{"formula": "tetragonal LiF", "sg": "I4/mmm", "xc": "rVV10", "lowest optical phonon frequency at Γ (imaginary shown as negative) [cm^-1]": 173.0}
{"formula": "monoclinic AcSr2NaTe4", "sg": "P2/m", "xc": "PBEsol", "directionally averaged hole effective mass (harmonic mean) [m₀]": 0.468, "polycrystalline shear modulus in the Voigt-Reuss-Hill approximation [GPa]": 19.48, "E_VRH [GPa]": 49.17, "Hill-averaged Poisson ratio": 0.262, "longitudinal wave velocity of the polycrystalline aggregate [km s⁻¹]": 3.339, "S-wave velocity of the polycrystalline material [km s⁻¹]": 1.896}
{"formula": "TlCdRhCl6", "sg": "P312", "case": "+1% biaxial strain in the (10-10) plane", "xc": "HSE06", "calculated minimum direct band gap [eV]": 3.421, "E_strain [meV per atom]": 0.510, "average of the two in-plane principal stresses (tension taken as positive) [GPa]": 0.268}
{"formula": "orthorhombic RbO2Cl", "sg": "Cmcm", "case": "+1% biaxial strain in the (001) plane", "xc": "PBEsol", "ε∞ (isotropic average)": 2.565, "n_avg (long-wavelength limit, mean over directions)": 1.601}
{"formula": "Cr3Si-type NiV3", "xc": "PBEsol", "lattice parameter a [angstrom]": 4.609, "D_calc [g/cc]": 7.174, "average nearest-neighbour interatomic distance [angstrom]": 2.373, "mean bond length at the V site for 14-fold coordination [angstrom]": 2.678, "experimental value": "a = 4.71 Å (A15)"}
{"formula": "cubic Cd3GeN", "sg": "Pm-3m", "xc": "PET-OMat-S (machine-learned potential)", "mean atomic volume [A^3/atom]": 19.9}
{"formula": "tetragonal AlWTi", "sg": "I4mm", "xc": "SevenNet-l3i5 (machine-learned potential)", "remark": "doubtful: it relaxed to a cell whose proportions differ from the given one's by over 8%", "C44 [GPa]": 80.24, "Hill-averaged Poisson ratio": 0.347}
{"formula": "hexagonal Ga2ZnAgTi2", "sg": "P-6m2", "case": "at 12 GPa", "xc": "r2SCAN", "remark": "without LO-TO splitting", "highest optical phonon frequency at Γ [cm^-1]": 282}
{"formula": "monoclinic PdLi2O3", "sg": "C2/m", "xc": "B1WC", "calculated band gap Eg [eV]": 2.99, "experimental value": "band gap = 2.29 eV (UV-vis diffuse reflectance)"}
{"formula": "rhombohedral BAs", "sg": "R-3m", "xc": "LDA (VWN)", "calculated minimum direct band gap [eV]": 1.912, "experimental value": "BAs (zinc blende, F-43m): smallest direct gap = 4.12 eV (300 K, spectroscopic ellipsometry)"}
{"formula": "rhombohedral CaSb2HfO6", "sg": "R3", "xc": "r2SCAN", "remark": "doubtful", "directionally averaged hole effective mass (harmonic mean) [m₀]": 2.381, "polycrystalline shear modulus in the Voigt-Reuss-Hill approximation [GPa]": 25.13, "E_VRH [GPa]": 67.01, "C11 [GPa]": 141.1, "C12 [GPa]": 80.97}
{"formula": "HfGeO4", "sg": "Pmn21", "xc": "r2SCAN", "directionally averaged hole effective mass (harmonic mean) [m₀]": 1.796}